First-principles data

- tetragonal Rb2CaCl2Br2 (I4/mmm): LDA+U (remark: doubtful) harmonic average of the effective mass of holes over crystal directions 2.098 m_0
- SiP (R-3m), at 3 GPa: evGW@r²SCAN calculated smallest direct gap 2.683 eV; vs measured: SiP (Cmc21) at ambient pressure: band gap = 1.71 eV